Computed values

formula, space group, case, method, volume [Å³ per atom], expt.
Ba3SrNb2O9, P-3m1, +2.4% biaxial strain in the (0001) plane, DFT-LDA, 15.2, unstrained Ba3SrNb2O9 (P63/mmc): volume = 16.33 Å³/atom (diffraction)
LiInTe2, P-3m1, -0.75% uniaxial strain along [11-20], r²SCAN+rVV10, 26.7, -
Hf2SnGeO8, C222, -, vdW-DF, 14.1, -
Ti2N2O, I4/mmm, -, HSE, 13.9, -